First-principles data

Within DFT-HSE06, SrSnO3 (space group Cmcm) (-0.8% uniaxial strain along [100]) is found to have a computed band gap of 4.19 eV. In the lab, SrSnO3 (Pnma) shows an optical gap of 3.88 eV (298 K, direct allowed, undoped sample, UV-visible absorption).

Within TPSSh, BaNiO2 (space group Cmcm, #63) is found to have a computed band gap of 1.79 eV.

Within DFT-HSE06, perovskite BaSnO3 is found to have a computed band gap of 2.58 eV. As measured, it has a band gap of 3.15 eV (powder, diffuse reflectance).

Cu2MoBr6 (space group R-3) (+2.4% biaxial strain in the (0001) plane, other dimensions held) was studied in DFT (LDA), where its computed band gap equals 0.00 eV.

Within DFT-HSE06, Lu2YBiO6 (space group R3, #146) (on the lattice of Lu2BiSbO6) is found to have a computed band gap of 4.59 eV.

Within MGGAC, cubic CsPbCl3 (space group Pm-3m, #221) is found to have a computed band gap of 2.47 eV.

LiAgGa2S4 (space group I-42m) (-1.2% biaxial strain in the (001) plane) was studied in GW (G0W0@r²SCAN), where its computed band gap equals 2.99 eV.

Ga5P2As2Sb (space group I-4m2) was studied in HISS+SOC, where its computed band gap equals 1.46 eV.

Within DFT-HSE06, AgAl7 (space group P-1) is found to have a computed band gap of 0.00 eV.

Within DFT-r2SCAN, MoRu2Ni2 (space group I4mm, #107) is found to have a computed band gap of 0.00 eV.

GeSiO4 (space group I-4) was studied in HSE12, where its computed band gap equals 7.35 eV.

Within PBEsol+D3(BJ), Ag2CdGeS4 (space group I-42m, #121) (+2% uniaxial strain along [100]) is found to have a computed band gap of 0.50 eV. In experiments on unstrained Ag2CdGeS4 (orthorhombic), the band gap is 2.32 eV.

Rb3CuI2 (space group Immm) (+1.5% biaxial strain in the (001) plane) was studied in DFT-HSE06, where its computed band gap equals 2.67 eV.

Within DFT-HSE06, Li2SnN2 (space group P-3m1, #164) is found to have a computed band gap of 3.33 eV.

Within vdW-DF-cx, Ti3ReNi2 (space group P4/mmm, #123) is found to have a computed band gap of 0.00 eV.

Within vdW-DF-C09, AgAl3 (space group Pmmn) is found to have a computed band gap of 0.00 eV.